Within r2SCAN, RbAgCdS2 in P2/c is found to have a harmonic average of the effective mass of holes over crystal directions of 0.954 m0.
alpha-Ga2O3 in R-3c (+2.4% biaxial strain in the (10-10) plane, other dimensions held) was studied in HSE06 (remark: doubtful), where its harmonic average of the effective mass of holes over crystal directions equals 1.205 m0.
Mg2HfPb intermetallic in P4/mmm ([100]–[001] shear strain: +2.25%) was studied in WC, where its mean density of states in a window of roughly ±0.2 eV centred on EF equals 0.465 states/eV per atom and its Fermi velocity averaged over the Fermi surface equals 5.907 10⁵ m/s.
Within MS0, SrTa2O6 (strontium metatantalate) in P-31m ((10-10) biaxial strain, ε = -1.2%) is found to have a cell volume per atom of 14 Å^3/atom. In the lab, unstrained SrTa2O6 (Pnma) shows a volume of 13.12 Å³/atom (diffraction).
Within LDA, CrAl3 in I4/mmm is found to have a cell volume per atom of 14 Å^3/atom.
Within SCAN+rVV10, Li2HgSiSe4 in C2 (remark: doubtful: it includes the strain energy of another functional's geometry) is found to have an E − E(I-42m ordering) of 1.501 meV atom⁻¹.
Within GAM, PdNi5Te6Se2 in R3m is found to have a mean density of states in a window of roughly ±0.4 eV centred on EF of 0.634 states/eV per atom.
Within SCAN, RaSrCaFeO6 in F-43m (remark: doubtful: it includes the strain energy of another functional's geometry) is found to have a formation enthalpy of -2.4 eV atom⁻¹.
Within BLYP, K2Cd intermetallic in P6/mmm is found to have a mean density of states in a window of roughly ±0.2 eV centred on EF of 0.809 states/eV per atom and a Fermi velocity averaged over the Fermi surface of 5.243 10⁵ m/s.
Zr2CrMnCo2 intermetallic in Cmcm (+3% equibiaxial strain in (100), other strain components zero) was studied in r2SCAN (remark: doubtful: it relaxed to a cell whose proportions differ from the given one's by over 8%), where its magnetic moment equals 1.2 μB per atom.
Within PBEsol, Sc8Fe3RuPd4 intermetallic in I4/mmm (at 12 GPa) is found to have a mean density of states in a window of roughly ±0.4 eV centred on EF of 0.380 states/eV per atom.
Ag2FeCuP2O8 in P-4 (cell parameters taken from Ag2FeCuAs2O8) was studied in LDA, where its magnetic moment equals 0.3 μB per atom.